Computed values

Formula; Space group; experiment; Theory; Remark; Result
Pr5Ga3; I4/mcm; -; r2SCAN; -; "ρ × λ (worst axis) 39.2 ×10⁻¹⁶ Ω m²; current spin polarisation P 6 %"
rhombohedral Ba2BiNbO6; #148; Ba2BiNbO6 (double perovskite, R-3): band gap 2.8 eV (film, 300 K, UV-vis-NIR absorption); HSE06; -; calculated energy band gap 3.15 eV
orthorhombic Al10Co2Sc; #63; -; r2SCAN; -; atomic volume 14.8 Å3/atom
Rh4Zn2GaSi; P4/mmm; -; r2SCAN; -; "shortest Rh–Si bond length 2.54 Å; shortest Rh–Zn bond length 2.54 Å; shortest Rh–Ga bond length 2.60 Å"
trigonal AlO3Si; #162; -; r2SCAN; -; "basal-plane hole effective mass 2.4 m₀; hole effective mass along [001] 0.43 m₀"
RbKCdBr4; P21/m; -; r2SCAN+rVV10; -; "energy above hull (E_hull) 41 meV atom⁻¹; E_coh 2.86 eV/atom; theoretical density 3.73 g/cm3"
cubic MoTi2Zn; #225; -; r2SCAN; metallic, and in good metals electrons carry most of the heat; "carrier thermal conductivity at 300 K according to the Wiedemann–Franz law 20 W m-1 K-1; K/G 3.14; longitudinal elastic wave velocity (v_l) 5.67 km s⁻¹; transverse speed of sound 2.68 km s⁻¹; mean acoustic wave velocity 3.01 km s⁻¹; θ_D 360 K; κ_min 0.99 W m-1 K-1"
tetragonal InMg5Zn2; #140; -; r2SCAN; -; D(E_F) 0.38 per eV per atom
trigonal MoNb2O9Sr3; #164; -; HSE06; -; calculated energy band gap 0.00 eV
hexagonal BNi4Sc; #191; -; r2SCAN; metallic, and in good metals electrons carry most of the heat; "K/G 2.21; longitudinal elastic wave velocity (v_l) 6.55 km s⁻¹; transverse speed of sound 3.48 km s⁻¹; mean acoustic wave velocity 3.89 km s⁻¹; θ_D 514 K; κ_min 1.5 W m-1 K-1"
cubic CuFe4Nb; #216; -; r2SCAN; -; "minimum Fe–Fe interatomic distance 2.38 Å; shortest Fe–Cu bond length 2.79 Å; shortest Nb–Fe bond length 2.79 Å"
monoclinic AlAs2Cu2GaO10; #4; -; HSE06; -; largest unsigned sphere-projected magnetic moment among copper sites 0.77 μ_B
orthorhombic Ba3BiN2; #63; -; r2SCAN+rVV10; -; formation enthalpy -0.90 eV/atom
La2NiPtN; P21/m; -; r2SCAN; -; atomic volume 20.1 Å3/atom
orthorhombic AlCl3H2; #63; -; r2SCAN+rVV10; -; "3p-projected electron count per Al site in the occupied bands 1.5; 1s-projected electron count per H site in the occupied bands 1.0; band center ε_1s − E_VBM of occupied H states -3.29 eV; 3p-projected electron count per Cl site in the occupied bands 5.4; band center ε_3p − E_VBM of occupied Cl states -1.83 eV"
rhombohedral CuIrNi2Sc4; #166; -; r2SCAN; -; D(E_F) 0.56 per eV per atom
Ni2InAs; Pbcm; -; r2SCAN; -; "average partial charge on nickel by Bader partitioning -0.12 e; average partial charge on indium by Bader partitioning 0.46 e; average partial charge on arsenic by Bader partitioning -0.22 e"
hexagonal Mg3Pt2Sc3; #189; -; r2SCAN; -; "unsigned quadrupole coupling constant (QCC) of Mg 7.79 MHz; Mg NQR frequency ν_NQR (highest line) 2.10 MHz"
orthorhombic Nb12Rh3Ta; #47; -; r2SCAN; -; "ε″ (interband, 3 eV) 17; ε″ (interband, 5 eV) 13"
monoclinic O8Se3Zn2; #15; -; r2SCAN; -; "linear pressure coefficient of E_g -49.1 meV/GPa; calculated volume deformation potential of the band gap a_V 1.83 eV; calculated hydrostatic deformation potential of the lowest direct gap (dE/d ln V) 0.99 eV; inverse volume compressibility 37.4 GPa"
monoclinic KPS4Zn; #11; -; r2SCAN+rVV10 shifted to the HSE06 gap; -; "n_b(589 nm) 2.08; refractive index at 589 nm normal to the ab plane 2.09; n (E ∥ a, λ = 589 nm) 2.26"
hexagonal B2V; -; -; r2SCAN; -; "average partial charge on vanadium by Bader partitioning 1.31 e; average partial charge on boron by Bader partitioning -0.65 e"
orthorhombic BiGaMg6; #38; -; r2SCAN; -; "unsigned quadrupole coupling constant (QCC) of Bi 149 MHz; Bi NQR frequency ν_NQR (highest line) 24.1 MHz"
monoclinic GePt2Si2; #11; -; r2SCAN; -; D(E_F) 0.31 per eV per atom
rhombohedral Ba2Pd; #160; -; r2SCAN+rVV10; -; D(E_F) 0.43 per eV per atom
orthorhombic Ga5Rh6Sn; #65; -; r2SCAN; -; DOS at E_F with SOC 0.31 per eV per atom
rhombohedral Br12CuLa7; #148; -; r2SCAN+rVV10; -; "5d-projected electron count per La site in the occupied bands 1.9; occupied La 5d band center relative to the Fermi level -2.99 eV; 4f-projected electron count per La site in the occupied bands 0.2; occupied La 4f band center relative to the Fermi level -2.95 eV; 3d-projected electron count per Cu site in the occupied bands 9.5; occupied Cu 3d band center relative to the Fermi level -3.54 eV"
monoclinic Pd4SnTe5; #12; -; r2SCAN+rVV10; -; formation enthalpy -0.30 eV/atom
orthorhombic KNp2Se6; #71; -; r2SCAN+rVV10; -; theoretical density 6.54 g/cm3
tetragonal PS4Tb; #142; -; r2SCAN shifted to the HSE06 gap; -; "refractive index for 589 nm light polarised normal to the c axis 2.45; refractive index at 589 nm for light polarized along c 2.51"
SrSeO3; P21/m; -; r2SCAN + SOC; -; "energy separation of the spin-split valence bands 0.00 meV; α (VB spin splitting) 0.00 eV Å; conduction-band spin splitting 0.00 meV; linear spin-splitting coefficient of the conduction band 0.00 eV Å"
La5SbS4; Immm; -; r2SCAN+rVV10; -; "CIE L* 51; redness (a*) 1; b* -6; C* value in CIELAB color space 6"